r²SCAN+D3(BJ) gives triclinic C₁₈H₁₀Cl₂O₂S₂ [P-1] a volume of 11.0 Å³ per atom. Measurements on C18H10Cl2O2S2 (P-1) find a volume of 11.20 Å³/atom (130 K, diffraction). PET-OMat-S (machine-learned potential) gives rhombohedral cesium iodate [R3m] (-1.6% (0001) biaxial strain) a volume of 21.4 Å³ per atom. As measured, unstrained CsIO3 (R3m) has a volume of 20.37 Å³/atom (296 K, diffraction). LAK predicts that monoclinic AlLiSiGeO₆ [P2] (+0.5% (010) biaxial strain) has a volume of 13.9 Å³ per atom. r2SCAN predicts that orthorhombic Rh₈MoTa [Cmmm] (-1% (001) biaxial strain) has a volume of 14.1 Å³ per atom.